With PBE+D3(BJ), we obtain for V3ReS6Se2 (P3m1) a volume of 16.9 Å^3/atom.

Calculations on the calcium scandium silicide CaSc2Si2 (P4mm) with PBE yield a volume of 29.9 Å^3/atom.

With PBE, we obtain for N-phase sodium niobium oxide a volume of 12.3 Å^3/atom. As measured, it has a volume of 11.93 Å³/atom (84 K, diffraction).

With PBE, we obtain for CuBiTe2 (R3m) (at 3 GPa) a volume of 30.8 Å^3/atom.

Calculations on Ga6AlP3As4 (R3m) with PET-OMat-S (machine-learned potential) yield a volume of 22.5 Å^3/atom.

With SevenNet-0 (machine-learned potential), we obtain for the platinum palladium nickel silicide PtPd2NiSi4 (Pm) ((010)-plane biaxial strain: -1%) a volume of 14.5 Å^3/atom.

Calculations on B6N5P (Cm) ((010)-plane biaxial strain: +2%) with GFN1-xTB (tight binding) yield a volume of 7.1 Å^3/atom.

With RPBE, we obtain for the strontium magnesium bromide SrMgBr4 (P4/mmm) a volume of 32.0 Å^3/atom.

With rigid-ion Morse (force field), we obtain for ordered Sn0.5Ge0.5O2 (Pmn2_1) (under uniaxial strain of +1% in the [100] direction) a volume of 10.7 Å^3/atom.

With PBEsol, we obtain for Ge2SiN4 (I-42d) ((001)-plane biaxial strain: -3.6%) a volume of 10.5 Å^3/atom.

Calculations on In2GaSbAs2 (P3m1) (under uniaxial strain of -1.6% in the [0001] direction) with PBEsol yield a volume of 28.3 Å^3/atom.

With PBEsol, we obtain for the Co-Ni compound CoNi (R-3m) a volume of 10.4 Å^3/atom.

With PBE, we obtain for the lanthanum lutetium aluminum oxide LaLuAl2O6 (Pmma) ((010)-plane biaxial strain: -1.2%) a volume of 10.5 Å^3/atom.

With r2SCAN, we obtain for SnSi3Ge4 (Cm) a volume of 23.0 Å^3/atom.

Calculations on C15 CaAl2 (Fd-3m) with r2SCAN yield a volume of 21.3 Å^3/atom. Experimentally, it has a volume of 21.49 Å³/atom (diffraction).

With optB88-vdW, we obtain for InAlPSb (Pmm2) (under uniaxial strain of +0.75% in the [100] direction) a volume of 28.5 Å^3/atom.

With PET-OMAD-S (machine-learned potential), we obtain for the lead cadmium zinc selenide Pb2Cd3ZnSe6 (P4/mmm) (at p = 0.5 GPa) a volume of 23.6 Å^3/atom.

With PET-OMat-S (machine-learned potential), we obtain for the scandium zinc aluminum oxide ScZnAlO4 (R3m) ((0001)-plane biaxial strain: -3.6%) a volume of 10.7 Å^3/atom.

With BLYP, we obtain for wurtzite silicon carbide a volume of 11.0 Å^3/atom. Experiment gives it a volume of 10.34 Å³/atom (diffraction).

With PBEsol, we obtain for GeSi3 (R3m) a volume of 21.0 Å^3/atom.

With PBE, we obtain for the indium gallium aluminum oxide In2GaAlO4 (P-3m1) a volume of 12.7 Å^3/atom.

Calculations on SnSi2O6 (C222) with MACE-MPA-0 (machine-learned potential) yield a volume of 16.5 Å^3/atom.

With PBE, we obtain for the indium gallium phosphide InGa2P3 (Cmc2_1) a volume of 22.6 Å^3/atom.

With PBE, we obtain for the magnesium iridium oxide MgIr2O4 (Fd-3m) a volume of 12.0 Å^3/atom.